DFT results

According to DD-RSH-CAM, rock-salt cadmium sulfide (uniaxial strain ε = +3% along [001]) has a calculated energy gap of 1.4 eV. Experimentally, unstrained CdS (phase not stated) has a band gap of 2.4 eV (direct, bulk).
According to revTPSS, CoCuAl4 (space group R-3m) (on the lattice of PtCuAl4) has a calculated energy gap of 0.0 eV.
According to r2SCAN, Cs2Pb2O3 (space group I213) has a calculated energy gap of 2.1 eV.
At the vdW-DF3-opt1 level, rhombohedral ordered GaAs₀.₆Sb₀.₄ (space group R3m) shows a calculated energy gap of 0.0 eV. In experiments on GaAs0.6Sb0.4 (alloy, F-43m), the band gap is 0.95 eV (298 K, E0 transition; flash-evaporated films and bulk samples, optical measurement).
According to HSE03, AgCuV2O4 (space group P-6m2) (remark: doubtful: it relaxed to a cell whose proportions differ from the given one's by over 8%) has a calculated energy gap of 1.6 eV.
According to LDA, rhombohedral Ge₇SSe₅Te (space group R3m) has a calculated energy gap of 0.3 eV.
According to mBJ, RbLiMg3O4 (space group Cm) (on the lattice of RbLiCd3O4) has a calculated energy gap of 4.6 eV.
According to HISS, hexagonal La₂AgC₃O₉F (space group P6̄m2) has a calculated energy gap of 5.9 eV.
At the HSE06 level, BeCdSn2SbAs3 (space group Cm) (-1.2% biaxial strain in the (001) plane) (remark: doubtful: the gap is so narrow that the bands may be crossed or inverted) shows a calculated energy gap of 0.1 eV.
According to HSE06, cubic TiZrBa₂O₆ (space group Fm3̄m) has a calculated energy gap of 3.8 eV. In the lab, TiZrBa2O6 (alloy, Pm-3m) shows a band gap of 3.3 eV (diffuse reflectance).
At the rev-vdW-DF2 level, BiSBr (space group P63mc) shows a calculated energy gap of 1.6 eV. Experiment gives BiSBr (Pnma) a band gap of 1.95 eV (experimental value quoted from Springer Materials).
At the HSE06 level, monoclinic Ca₆SeSTe₄ (space group C2/m) (at the lattice parameters of Sr₆SeSTe₄) shows a calculated energy gap of 2.7 eV.